Computed values

LiBiTi2O6 in No. 146 (ε_biax = +1% in the (0001) plane) was studied in SevenNet-0 (machine-learned potential), where its volume equals 12.0 Å^3/atom.
Within DFT-PBEsol, AlInO3 in No. 161 is found to have a volume of 10.2 Å^3/atom.
As measured, YAlO3 (P63/mmc) has a volume of 12.34 Å³/atom (diffraction). yttrium monoaluminate in No. 74 was studied in SevenNet-0 (machine-learned potential), where its volume equals 10.4 Å^3/atom.
When BiOCl (P4/nmm) is measured, the volume is 18.59 Å³/atom (diffraction). bismuth(III) oxychloride in No. 62 was studied in PBE+D3(BJ), where its volume equals 19.4 Å^3/atom.
Within DFT-PBE, MgCd3Zn4O8 in No. 156 (ε_biax = +0.75% in the (0001) plane) is found to have a volume of 14.1 Å^3/atom.
Experimentally, YTe (Fm-3m) has a volume of 28.30 Å³/atom (diffraction). Within DFT-PBE, rock-salt yttrium monotelluride is found to have a volume of 29.3 Å^3/atom.
Experiment gives MgO (Fm-3m) a volume of 9.34 Å³/atom (296 K, diffraction). wurtzite MgO in P63mc was studied in PBE+U, where its volume equals 12.2 Å^3/atom.
Co4MgGe in P-6m2 (at 5 GPa) was studied in DFT-PBE, where its volume equals 11.7 Å^3/atom.
MgAg2In in Fm-3m was studied in PET-OMat-S (machine-learned potential), where its volume equals 19.2 Å^3/atom.
ScAlN2 in No. 156 was studied in MACE-MPA-0 (machine-learned potential), where its volume equals 12.4 Å^3/atom.
Within DFT-PBE, Pt2AgCu3 in No. 6 is found to have a volume of 14.4 Å^3/atom.
SnCdHgSe3 in P3m1 was studied in PET-OMat-S (machine-learned potential), where its volume equals 33.0 Å^3/atom.
Within PET-OMat-S (machine-learned potential), BaSr2Sn3O6 in No. 5 is found to have a volume of 18.8 Å^3/atom.
As measured, unstrained Y2Si2O7 (P21/m) has a volume of 12.79 Å³/atom (diffraction). y-YPS (-2% uniaxial deformation along [100]) was studied in DFT-PBEsol, where its volume equals 12.6 Å^3/atom.
Co2Ag3Cu11 in No. 156 (-0.8% uniaxial deformation along [0001]) was studied in EAM (force field), where its volume equals 13.0 Å^3/atom.
Within DFT-PBE, In4PAs2Sb in No. 8 is found to have a volume of 30.9 Å^3/atom.